Computed values

Al1 Ga2 In1 N6 Y2 [P1], +1.5% uniaxial strain along [001] by SCAN => mean electron effective mass 0.38 m_e
ordered Hf0.5Zr0.5O2 [Pban], +2% biaxial strain in the (100) plane by r²SCAN => calculated smallest direct gap 4.773 eV
Al1 C2 Mg1 Ni6 [P4/mmm], +3% biaxial strain in the (001) plane, other dimensions held by PET-OMAD-S (machine-learned potential) => energy relative to the unstrained cell 25.26 meV/atom, mean in-plane stress, positive in tension 11.84 GPa
Ga1 In1 S1 Se1 [P3m1] by LDA => mean electron effective mass 0.09 m_e
Mg1 O7 Zn6 [Cm], +1.5% biaxial strain in the (001) plane, other dimensions held by SevenNet-0 (machine-learned potential) => energy relative to the unstrained cell 4.754 meV/atom, mean in-plane stress, positive in tension 3.983 GPa
VFe2Al [Fm-3m], -4.5% uniaxial strain along [001] by PET-OMat-S (machine-learned potential) => energy relative to the unstrained cell 27.82 meV/atom, uniaxial stress, positive in tension -17.72 GPa
In2Ga5As7 [R3m], +2% biaxial strain in the (0001) plane by LDA => energy relative to the unstrained cell 8.301 meV/atom, mean in-plane stress, positive in tension 2.695 GPa
Fe1 O2 Pb1 [P4/mmm] by PBE => density of states within about 0.2 eV of the Fermi level 0.538 states/eV per atom, mean Fermi velocity 3.093 10⁵ m/s, spin polarisation near the Fermi level -72.91 %, largest spin moment on one atom 2.781 μB
C1 Hf1 N1 Ti1 [P4/mmm] by PBE => volume 11.2 Å³/atom
rock-salt AgCl by PBEsol (remark: without LO-TO splitting) => highest zone-center phonon frequency 117 cm-1; vs experiment: highest zone-centre phonon 119 cm⁻¹ (25 K, far-infrared reflection)
Ag2 La1 Li1 [P4/mmm], -1.6% uniaxial strain along [110] by PW91 => volume 23.5 Å³/atom
Li4TaBiV2O12 [R3], +0.8% biaxial strain in the (0001) plane by r²SCANh (remark: doubtful: it includes the strain energy of another functional's geometry) => energy relative to the unstrained cell 1.539 meV/atom